Computed values

Formula; Space group; System; Theory; Remark; Volume per atom [Å³ per atom]; observed
Hf2Ti2S5Se3; Pm, monoclinic; -; rev-vdW-DF2; -; 21; -
C6H4Br2S; P2_1/c, monoclinic; under 0.5 GPa pressure; PET-MAD-S 1.6+D3(BJ) (machine-learned potential); -; 14; C6H4Br2S (P21/c) at ambient pressure: volume = 14.62 Å³/atom (173 K, diffraction)
TiFeSb; P6_3mc, hexagonal; -; SevenNet-0 (machine-learned potential); doubtful: it relaxed to a cell whose proportions differ from the given one's by over 8%; 17; -
LaPtIn4Ga2; P4/mmm, tetragonal; -; r²SCAN; -; 23; -
Pt3Rh3Al2; Pmmm; -; GGA-PBEsol; -; 14; -
AuInTe2; I-42d, tetragonal; -; optB88-vdW; -; 35; -
Cu2SO3; P21/c; -1.6% biaxial strain in the (010) plane; r²SCAN; -; 11; -
In2Al3NP4; R3m, rhombohedral; -; GFN1-xTB (tight binding); -; 22; -
La2Ru4GeSb3; P-4m2; -; r²SCAN; -; 21; -
TaFeGa5; P4/mmm, tetragonal; -1.5% isotropic strain within the (001) plane; DFT-LDA; -; 15; -
RbMgAuTe2; I-4m2, tetragonal; -; PBEsol+D3(BJ); -; 28; -
BaAl2NbO6; I-42m, tetragonal; -; r²SCAN; -; 11; -